Calculated properties

We ran HSE06 hybrid DFT on a neutral Rh vacancy defect (VRh) in TaRhNi4 (F-43m) (relative to the pure elements, supercell of 24 atoms) (remark: doubtful: it includes the strain energy of another functional's geometry) and found that its formation energy E_f is 2.70 eV. When the (100) surface of RuIr5 (Cmmm) (7.6 Å film) is calculated with DFT-LDA, the D(E) averaged from about 0.2 eV below to about 0.2 eV above E_F is 1.380 states/eV per atom. When Ta5W4Pd (P4/mmm) is calculated with PET-MAD-S 1.6 (machine-learned potential), the Voigt–Reuss–Hill shear modulus is 62.77 GPa, the E_VRH is 169.4 GPa, the elastic constant C11 is 263.4 GPa, the elastic constant C12 is 163.5 GPa, the elastic constant C13 is 151.2 GPa and the elastic constant C33 is 236.8 GPa. When CsSbF4 (100) (C2) (15.1-Å-thick slab) is calculated with mBEEF (remark: doubtful: it includes the strain energy of another functional's geometry), the surface energy γ is 0.13 J m-2. We ran DSH on neutral interstitial He (He(i)) in CuSeO4 (C2/c) (36-atom supercell) and found that its calculated largest energy gap near the Fermi level is 6.521 eV, its calculated HOMO-LUMO gap is 6.521 eV, its total magnetization of the cell is 6 μ_B and its largest on-site spin moment is 0.883 μ_B. We ran DFT-LDA on CsLiFeS2 (Cmme) and found that its largest on-site spin moment is 3.233 μ_B. We ran MACE-MPA-0 (machine-learned potential) on Ba2IrRh3Ga10 (Cm) and found that its bulk elastic modulus is 50 GPa. When HfP2O6Cl2 (P-3m1) is calculated with SevenNet-0+D3(BJ) (machine-learned potential), the elastic constant C44 is 26.80 GPa, the maximum phonon frequency at Γ (simulation cell) is 1068 cm⁻¹ and the Poisson's ratio from the Hill-averaged bulk and shear moduli is 0.186. When Mg2SiGePAs3 (P1) is calculated with HSE06 hybrid DFT, the cell parameter a is 5.863 Å, the lattice constant b is 5.902 Å, the lattice parameter c is 6.781 Å, the ρ_calc is 3.614 g/cm^3, the average nearest-neighbor distance is 2.375 Å and the mean nearest-neighbour (NN) distance of silicon for a coordination number of 4 is 2.328 Å. We ran r2SCAN meta-GGA on Ti incorporated on the Sn sublattice (TiSn) in La4SnSe3 (I4/mmm) (1 of 4 replaced) (remark: doubtful: the run may have ended in a false, metastable or unconverged electronic or spin state) and found that its D(E) averaged from about 0.4 eV below to about 0.4 eV above E_F is 0.553 states/eV per atom, its total magnetization of the cell is 0.024 μ_B and its largest on-site spin moment is 0.003 μ_B. When a neutral Pd vacancy defect (VPd) in Pd2Ni (I4/mmm) (27-atom supercell) is calculated with r2SCAN meta-GGA, the total magnetization of the cell is 14.67 μ_B. We ran rVV10 on a 2D sheet of W4MoS6Te4 (Cm) (1 monolayer) and found that its calculated bandgap is 1.32 eV. We ran r2SCAN meta-GGA on Sn incorporated on the Bi sublattice (SnBi) in Sc4BiAs2 (P21/m) (1 of 4 replaced) and found that its cell parameter a is 3.964 Å, its lattice constant b is 12.92 Å, its lattice parameter c is 6.600 Å, its average bond length at the dopant site (6 nearest neighbors) is 2.997 Å and its relative change in volume per atom is -0.345 %. We ran r2SCAN+rVV10 on gamma-CuMoO4 (P-1) and found that its largest on-site spin moment is 0.690 μ_B. When Na4CdAs2 (11-20) (R-3m) (12.8-Å-thick slab) is calculated with vdW-DF3-opt1 (remark: doubtful: it includes the strain energy of another functional's geometry), the surface energy γ is 0.43 J m-2. When Y3GeTe2 (100) (Immm) (8.4-Å-thick slab) is calculated with HISS, the calculated bandgap is 0.00 eV. When a neutral Hg vacancy defect (VHg) (site 1 of 2) in CdHg4ZnS6 (Cm) (36-atom supercell) is calculated with HSE06 hybrid DFT, the calculated largest energy gap near the Fermi level is 1.241 eV and the calculated HOMO-LUMO gap is 0.000 eV. We ran WC on the (100) surface of PbClI (P4/nmm) (14.2 Å film) (remark: doubtful: it includes the strain energy of another functional's geometry) and found that its surface energy γ is 0.12 J m-2. When GaAlO3 (R3c) is calculated with MACE-MPA-0 (machine-learned potential), the Voigt–Reuss–Hill shear modulus is 116.4 GPa, the E_VRH is 296.7 GPa, the elastic constant C11 is 408.0 GPa, the elastic constant C12 is 165.6 GPa, the elastic constant C13 is 119.5 GPa and the elastic constant C33 is 360.5 GPa. We ran evGW0@r2SCAN on Ga3AlP3As (Pm) and found that its calculated bandgap is 2.20 eV. We ran GGA-PBEsol on Ba2SmCu3O6 (101) (P4/mmm) (3.7-Å-thick slab) and found that its D(E) averaged from about 0.2 eV below to about 0.2 eV above E_F is 1.041 states/eV per atom, its near-E_F spin polarization is 15.99 % and its largest on-site spin moment is 4.915 μ_B. We ran GGA-PBEsol on KOsF6 (R-3m) and found that its volume is 15.4 Å³/atom. Measurements on KOsF6 (R-3) find a volume of 15.14 Å³/atom (diffraction). We ran HSE06 hybrid DFT on CuAlSe2 (R3m) (remark: doubtful) and found that its calculated lowest direct bandgap is 0.223 eV. Experimentally, CuAlSe2 (chalcopyrite, I-42d) has a band gap of 2.65 eV (110 K). We ran HSE12s on the (100) surface of TaNb2Mo5 (I4/mmm) (11.2 Å film) and found that its electron work function is 4.55 eV.